DFT results

Calculations on LiAgCl₂ in R3̄m with DFT (PBEsol) yield a calculated Eg (direct) of 2.896 eV. With DFT (PBE), we obtain for a 2D slab of 1T-hafnium diselenide (1 layer thick) a calculated Eg (direct) of 1.450 eV. Measurements on bulk HfSe2 (1T, P-3m1) find a smallest direct gap of 2.02 eV (reflectivity). Calculations on a (100)-oriented MgZn₂Te₃ surface in Imm2 (10.9-Å-thick slab) with HSE06@PBE yield a calculated Eg (direct) of 2.761 eV. Calculations on a sheet of γ-GaSe in R3m (1 layer) with r2SCAN meta-GGA yield a calculated Eg (direct) of 2.609 eV. As measured, GaSe (R3m) has a band gap of 3.5 eV (film, doped, 1 layer, 77 K, Scanning tunnelling spectroscopy). With HSE06 hybrid DFT, we obtain for a (110) slab of CuAlTe₂ (copper aluminum ditelluride) in I4̄2d (10.8-Å-thick slab) a calculated Eg (direct) of 2.068 eV. In experiments on bulk CuAlTe2 (I-42d), the band gap is 2.06 eV (approximate). With DFT-LDA, we obtain for ZrSSe in Cm a calculated Eg (direct) of 0.629 eV. Calculations on the (010) surface of Sr2ZnWO6 in P21/c (5.6 Å film) with PBE0@PBE yield a calculated Eg (direct) of 5.515 eV. With r2SCAN meta-GGA, we obtain for the (010) surface of GeSi2C2Sn in Cm (3.4 Å film) a calculated Eg (direct) of 1.704 eV. Calculations on a (112̄0)-oriented ScInN₂ surface in R3̄m (8.2-Å-thick slab) with HSE06 hybrid DFT yield a calculated Eg (direct) of 0.914 eV. With DFT (PBE), we obtain for InI (indium(I) iodide) in Cmcm (remark: doubtful: the k-points may have missed a band edge, or a crossing of bands) a calculated Eg (direct) of 1.487 eV. With DFT (PBEsol), we obtain for the (001) surface of rutile SnO2 in P42/mnm (6.4 Å film) a calculated Eg (direct) of 0.870 eV. As measured, bulk SnO2 (rutile, P42/mnm) has a band gap of 3.8 eV (powder, UV-vis-NIR diffuse reflectance). Calculations on a (112̄0)-oriented InAl₄P₂As₃ surface in R3m (6.0-Å-thick slab) with DFT (PBE) yield a calculated Eg (direct) of 0.365 eV.